At the PET-OMat-S (machine-learned potential) level, NiAs-type ScTe (P63/mmc) shows a Hill-averaged shear modulus G_H of 31.53 GPa, an aggregate Young's modulus Y (VRH) of 81.35 GPa, a single-crystal elastic constant C11 of 88.70 GPa, a single-crystal elastic constant C12 of 38.90 GPa, a single-crystal elastic constant C13 of 59.13 GPa and a single-crystal elastic constant C33 of 100.5 GPa.
At the PET-MAD-S 1.6 (machine-learned potential) level, LuGe3 (Cmcm) shows a Hill-averaged shear modulus G_H of 54.88 GPa, an aggregate Young's modulus Y (VRH) of 133.6 GPa, a Poisson's ratio (Hill) of 0.217, a longitudinal wave velocity of the polycrystalline aggregate of 4.269 km/s, a transverse acoustic velocity v_T in polycrystalline form of 2.567 km/s and a Θ_D (elastic) of 313.6 K.
At the PET-OMat-S (machine-learned potential) level, Mo2RuSiN2 (P4mm, tetragonal) shows a Hill-averaged shear modulus G_H of 89.11 GPa, an aggregate Young's modulus Y (VRH) of 239.8 GPa, a single-crystal elastic constant C11 of 512.0 GPa, a single-crystal elastic constant C12 of 239.8 GPa, a single-crystal elastic constant C13 of 134.0 GPa and a single-crystal elastic constant C33 of 358.6 GPa.
At the HSE12 level, ZnMn2W (P4/mmm, tetragonal) (remark: doubtful) shows a Hill-averaged shear modulus G_H of 75.64 GPa, an aggregate Young's modulus Y (VRH) of 181.9 GPa, a single-crystal elastic constant C11 of 180.7 GPa, a single-crystal elastic constant C12 of 83.07 GPa, a single-crystal elastic constant C13 of 60.52 GPa and a single-crystal elastic constant C33 of 154.0 GPa.
At the MACE-MPA-0 (machine-learned potential) level, BaSbAs (P2_1/m, monoclinic) shows a Hill-averaged shear modulus G_H of 13.66 GPa, an aggregate Young's modulus Y (VRH) of 36.07 GPa, a Poisson's ratio (Hill) of 0.320, a longitudinal wave velocity of the polycrystalline aggregate of 3.050 km/s, a transverse acoustic velocity v_T in polycrystalline form of 1.568 km/s and a Θ_D (elastic) of 162.6 K.
According to PET-OMat-S (machine-learned potential), LuCaSi2 (Amm2, orthorhombic) has a Hill-averaged shear modulus G_H of 49.53 GPa, an aggregate Young's modulus Y (VRH) of 121.1 GPa, a Poisson's ratio (Hill) of 0.222, a longitudinal wave velocity of the polycrystalline aggregate of 5.165 km/s, a transverse acoustic velocity v_T in polycrystalline form of 3.086 km/s and a Θ_D (elastic) of 364.8 K.
According to MACE-MPA-0 (machine-learned potential), Hg3S2Se (P-4m2) has a Hill-averaged shear modulus G_H of 14.10 GPa, an aggregate Young's modulus Y (VRH) of 38.32 GPa, a single-crystal elastic constant C11 of 69.94 GPa, a single-crystal elastic constant C12 of 23.93 GPa, a single-crystal elastic constant C13 of 40.45 GPa and a single-crystal elastic constant C33 of 56.15 GPa.
According to MACE-MPA-0 (machine-learned potential), NiFe2 (Immm, orthorhombic) has a Hill-averaged shear modulus G_H of 59.17 GPa, an aggregate Young's modulus Y (VRH) of 156.3 GPa, a Poisson's ratio (Hill) of 0.321, a longitudinal wave velocity of the polycrystalline aggregate of 5.232 km/s, a transverse acoustic velocity v_T in polycrystalline form of 2.688 km/s and a Θ_D (elastic) of 396.9 K. In the lab, NiFe2 (alloy, Fm-3m) shows a Debye temperature of 372.7 K (from elastic constants, from ultrasonic elastic constants at 298 K).
According to GFN1-xTB (tight binding), Ge5Si3 (P-4m2, tetragonal) has a Hill-averaged shear modulus G_H of 37.58 GPa, an aggregate Young's modulus Y (VRH) of 96.87 GPa, a single-crystal elastic constant C11 of 131.2 GPa, a single-crystal elastic constant C12 of 40.03 GPa, a single-crystal elastic constant C13 of 58.17 GPa and a single-crystal elastic constant C33 of 112.5 GPa.
At the SevenNet-0 (machine-learned potential) level, Ir3Sc4 (R-3m, rhombohedral) shows a Hill-averaged shear modulus G_H of 28.65 GPa, an aggregate Young's modulus Y (VRH) of 79.61 GPa, a single-crystal elastic constant C11 of 160.5 GPa, a single-crystal elastic constant C12 of 105.4 GPa, a single-crystal elastic constant C13 of 100.2 GPa and a single-crystal elastic constant C33 of 148.4 GPa.
At the MACE-MPA-0 (machine-learned potential) level, Al6Si5 (R-3c, rhombohedral) (with the lattice vectors of Al6Ge5) shows a Hill-averaged shear modulus G_H of 22.60 GPa, an aggregate Young's modulus Y (VRH) of 59.73 GPa, a single-crystal elastic constant C11 of 89.10 GPa, a single-crystal elastic constant C12 of 36.86 GPa, a single-crystal elastic constant C13 of 41.04 GPa and a single-crystal elastic constant C33 of 86.11 GPa.
According to PBEsol, GaPdW4S8 (F-43m, cubic) has a Hill-averaged shear modulus G_H of 21.29 GPa, an aggregate Young's modulus Y (VRH) of 60.72 GPa, a single-crystal elastic constant C11 of 155.5 GPa, a single-crystal elastic constant C12 of 127.3 GPa, a single-crystal elastic constant C44 of 28.03 GPa and a Poisson's ratio (Hill) of 0.426.